DFT results

compound & space group & system & theory & calculated Eg [eV] & experimental value \\
\hline
MgCu2SiSeTe3 & Cm & - & r2SCAN50 & 3.9 & - \\
hafnium germanate & Cmmm & (001) biaxial strain, ε∥ = +3%, ε⊥ = 0 & GW (G0W0 from r2SCAN) & 3.4 & - \\
CaWS4 & I41/a & - & DFT-HSE06 & 1.7 & - \\
Heusler TiRu2Ga & - & - & HISS & 0.0 & - \\
SrCaAuP & F-43m & - & MS2 & 0.6 & - \\
rock-salt sodium fluoride & Fm-3m & - & DFT-PBEsol & 6.2 & band gap = 11.5 eV \\
CoCuSn4 & P4/mmm & - & HSE03 & 0.0 & - \\
tantalum monoarsenide & R3m & - & DFT-HSE06 & 0.0 & - \\
Si7C & P-4m2 & ε_biax = -0.5% in the (001) plane & optB88-vdW & 0.0 & - \\
Hf3Pt3Ge2C & I-4m2 & - & DFT-HSE06 & 0.3 & - \\
GaAlWO6 & P-31c & - & HISS & 4.5 & - \\
Ga7AlN5As3 & P3m1 & ε_biax = -4.5% in the (0001) plane & DFT-r2SCAN & 0.0 & - \\